| Crystal | Space group | Case | Functional | Mean atomic volume [Å³/atom] | experiment |
|---|---|---|---|---|---|
| Pb2CuO(PO4)(SO4) | P21/m | - | r2SCAN | 13.1 | - |
| rhombohedral Ba4HfO6 | R-3c, #167 | - | r2SCAN | 18.3 | - |
| hexagonal BaCuP | P63/mmc, #194 | - | r2SCAN | 23.3 | - |
| CaAu2F12 | P-4m2 | - | r²SCAN+rVV10 | 15.6 | volume = 14.15 Å³/atom (diffraction) |
| cubic barium yttrium oxide | Fd-3m, #227 | - | r2SCAN | 17.6 | - |
| TiZn2.25Ir0.75 | Pm-3m, #221 | randomly mixed alloy | r2SCAN | 14.5 | - |
| hexagonal Ca2PtGe3 | P6/mmm, #191 | - | r2SCAN | 21.8 | volume = 21.75 Å³/atom (diffraction) |
| Ni0.5Rh0.5Al | Pm-3m | random alloy | r2SCAN | 12.6 | - |